Simulation summary

CaMgTl2Cl6 (space group R-3, No. 148) | MACE-MPA-0 (machine-learned potential) | volume: 28.0 Å^3/atom
SC16 GaAs | revTPSS (remark: doubtful: it includes the strain energy of another functional's geometry) | total energy per atom referenced to the zinc-blende (B3) structure: 107.0 meV/atom
Hf3N2 (space group R3m, No. 160) | PBEsol | electronic density of states near the Fermi level (within about 0.2 eV): 0.606 states/eV per atom | Drude plasma energy ħω_p averaged over directions: 2.918 eV | ħω_p,ab: 2.748 eV | bare c-axis plasma frequency ωp,c: 3.233 eV | bulk resistivity × MFP, directional mean: 18.02 10⁻¹⁶ Ω m² | in-plane ρλ product: 22.05 10⁻¹⁶ Ω m²
ordered Cd0.5Mg0.5S0.5Te0.5 (space group Pmm2, No. 25) | PET-OMAD-S (machine-learned potential) | minimum optical phonon frequency ω_min at the Γ point (imaginary modes negative): 49.77 1/cm
LaPbO2Br (space group I4mm, No. 107), +2% biaxial strain in (001), no Poisson relaxation | PBEsol | minimum optical phonon frequency ω_min at the Γ point (imaginary modes negative): 52.91 1/cm | direction-averaged optical dielectric constant: 5.050 | long-wavelength index of refraction (isotropic average): 2.247 | Δn (ne − no): -0.127
ordered KTa0.75Nb0.25O3 (space group Im-3m, No. 229) | r2SCAN+D3(BJ) | minimum optical phonon frequency ω_min at the Γ point (imaginary modes negative): -91.18 1/cm | direction-averaged optical dielectric constant: 5.094 | long-wavelength index of refraction (isotropic average): 2.257 | Δn (ne − no): 0.000; vs observed: KTa0.75Nb0.25O3 (alloy, Pm-3m): refractive index = 2.2587 (at 633 nm)
SnSi3 (space group Cm), +1.5% biaxial strain in the (001) plane | r2SCAN-L | volume: 23.7 Å^3/atom
BaSi4O9 (space group C2), on the lattice of PbSi4O9 | HSE06 | calculated band gap: 6.52 eV